cobalt aluminum silicide (Co$_{4}$Al$_{5}$Si) (space group C2/m), (010) face, slab thickness = 4.0 Å
functional: r2SCAN
average distance from each atom to its closest neighbor: 2.316 Å
slab thickness between the outermost nuclei: 2.233 Å
closest atom–atom distance: 2.258 Å

PdAu$_{3}$In intermetallic (space group Cmcm)
functional: r2SCAN
lattice constant a: 4.104 Å
lattice parameter b: 21.59 Å
lattice constant c: 3.950 Å
density ρ: 15.41 g/cm3
average distance from each atom to its closest neighbor: 2.849 Å
closest atom–atom distance: 2.848 Å

NiAs-type titanium monoselenide, (11-20) face, slab thickness = 5.0 Å
functional: HSE06
calculated VBM–CBM gap: 0.00 eV

Cu3Ag4AuAl (space group Cm)
functional: r2SCAN
DOS near E$_{F}$ (about ±0.4 eV): 0.283 states/eV per atom
ΔH$_{mix}$ relative to Ag$_{4}$Au$_{4}$Al (Cm) and Cu$_{4}$Ag$_{4}$Al (Cm): -6.163 meV per atom

UPtSn (space group P-62m)
functional: PBEsol+D3(BJ)-ATM
mean atomic volume: 20.6 Å³ per atom
experiment: UPtSn (F-43m): volume 24.14 Å³/atom (diffraction)

Pt$_{3}$In$_{8}$Ga intermetallic (space group Pm-3m), neutral indium on the platinum site, supercell size: 24 atoms
functional: LDA
DOS near E$_{F}$ (about ±0.4 eV): 0.322 states/eV per atom

α-CTa$_{2}$ (space group P-3m1)
functional: PBEsol
formation enthalpy: -0.66 eV/atom
experiment: formation enthalpy -197.5 kJ/mol (298 K)

RuCoNi$_{2}$ intermetallic (space group P-6m2), copper-for-ruthenium substitution, 25% Cu doping
functional: PBEsol
lattice constant a: 2.520 Å
lattice constant c: 8.115 Å
⟨d$_{NN}$⟩ (dopant site, 12-fold coordination): 2.538 Å
ΔV/V (per-atom volumes): -1.583 %

MnIr$_{3}$ intermetallic (space group P-6m2), (11-20) face, slab thickness = 8.0 Å
functional: MS1
DOS near E$_{F}$ (about ±0.2 eV): 1.083 states/eV per atom
degree of spin polarisation around E$_{F}$: 1.73 %
maximum local spin moment: 3.761 Bohr magnetons

AlClHgS (space group P3m1), (11-20) face, slab thickness = 3.6 Å
functional: HSE06
ionization potential (IP): 5.83 eV

Ag2AlTe3 (space group Cc), Cl substituting for Te (site 3 of 3), 1 in 18
functional: r²SCAN+SOC
DOS near E$_{F}$ (about ±0.4 eV): 0.425 states/eV per atom

YSc2N (space group R-3m), (11-20) surface, 4.9 Å film
functional: r²SCAN+D3(BJ)+SOC
work function φ: 3.12 eV

Sr$_{4}$ZnIn$_{3}$ intermetallic (space group P4/mmm), (110) face, slab thickness = 5.6 Å
functional: HSE06
remark: doubtful: it includes the strain energy of another functional's geometry
surface energy γ: 0.49 J m⁻²

V$_{5}$GaAl$_{2}$ intermetallic (space group I4/mmm)
functional: PET-OMat-S (machine-learned potential)
mean atomic volume: 14.0 Å³ per atom

S$_{5}$Se$_{2}$Zn$_{7}$ (space group Imm2)
functional: HSE06
calculated largest spacing between adjacent energy levels near the Fermi level: 2.853 eV
calculated electronic gap between occupied and empty levels: 2.853 eV

Li2WO4-IV (space group C2/c)
functional: LDA
calculated VBM–CBM gap: 3.64 eV
experiment: Li2WO4 (R-3): optical gap 4.1 eV (direct-transition Tauc fit, Kubelka-Munk Tauc plot)